First-principles data

Task: estimate the HSE06 hybrid DFT result for LaGdV₂O₆ in No. 123 (remark: not the ground state).
Answer: maximum spin magnetic moment on a single atom 7.014 μB

Task: estimate the r2SCAN meta-GGA result for BaSr2Mn6O12 in P3.
Answer: maximum spin magnetic moment on a single atom 3.860 μB

Q: What does TPSS give for cubic rubidium manganese trifluoride (under biaxial strain of +2.4% in the (001) plane)?
A: The maximum spin magnetic moment on a single atom is 4.498 μB.

Task: estimate the PBE+U result for Na₄Ag₂Mn₃O₆ in No. 15.
Answer: maximum spin magnetic moment on a single atom 4.510 μB

In the lab, unstrained FeVO4 (P-1) shows an ordered moment of 4.51 μB (for Fe, the largest of three sites, along the ellipse's major axis, at 2 K, by neutron diffraction).
Q: What does DFT (PBE) give for iron(III) vanadate-II ([001]–[010] shear strain: +1.5%) (remark: not the ground state)?
A: The maximum spin magnetic moment on a single atom is 3.964 μB, the E_strain is 0.493 meV per atom and the shearing stress (τ) is 0.869 GPa.

Q: What does r2SCAN+rVV10 give for Ca₂Mn₂N in No. 123 (under biaxial strain of -0.5% in the (001) plane) (remark: doubtful: differences from other cells or methods may come from unequal k-meshes, smearings or other settings)?
A: The maximum spin magnetic moment on a single atom is 4.171 μB.

Task: estimate the rev-vdW-DF2 result for MoVTe₄ in No. 187 (under biaxial strain of -1.5% in the (0001) plane).
Answer: maximum spin magnetic moment on a single atom 0.829 μB, E_strain 4.683 meV per atom and average in-plane stress (tensile positive) -1.985 GPa

Task: estimate the PBE0 result for CdNiCl4 in C2/m (+1.2% uniaxial strain along [010]).
Answer: maximum spin magnetic moment on a single atom 1.706 μB

Task: estimate the PBE+U result for Eu₆Pd₆P₁₇ in No. 217.
Answer: maximum spin magnetic moment on a single atom 6.670 μB

Q: What does DFT (PBEsol) give for La₃FeAl₂O₉ in No. 123 (-3% biaxial strain in (001), no Poisson relaxation) (remark: doubtful)?
A: The maximum spin magnetic moment on a single atom is 1.971 μB and the E_strain is 34.62 meV per atom.

Measurements on unstrained CsMnF3 (Pm-3m) find an ordered moment of 4.77 μB (for Mn, 10 K, neutron powder diffraction).
Q: What does PBE+U give for cesium manganese trifluoride in No. 221 (in the unit cell of RbMnF₃)?
A: The maximum spin magnetic moment on a single atom is 4.542 μB.

Task: estimate the PBE+U result for Gd₂AuGeSi₂ in No. 69.
Answer: maximum spin magnetic moment on a single atom 6.930 μB

Q: What does DFT (PBE) give for LiFeNbO₄ in No. 74 ([100]–[010] shear strain: +3%)?
A: The maximum spin magnetic moment on a single atom is 3.614 μB, the E_strain is 0.918 meV per atom and the shearing stress (τ) is 0.845 GPa.

Task: estimate the r2SCAN meta-GGA result for a two-dimensional crystal of RuPO₃.
Answer: maximum spin magnetic moment on a single atom 0.000 μB

Task: estimate the DFT-LDA result for In₂MnSnTe₄ in No. 121 (under biaxial strain of -1.6% in the (001) plane).
Answer: maximum spin magnetic moment on a single atom 3.949 μB

In the lab, MnFeAs (Cu2Sb type, P4/nmm) shows an ordered moment of 3.6 μB (for Mn, M(II) site, mainly Mn).
Task: estimate the DFT (PBE) result for MnFeAs in No. 189.
Answer: maximum spin magnetic moment on a single atom 3.057 μB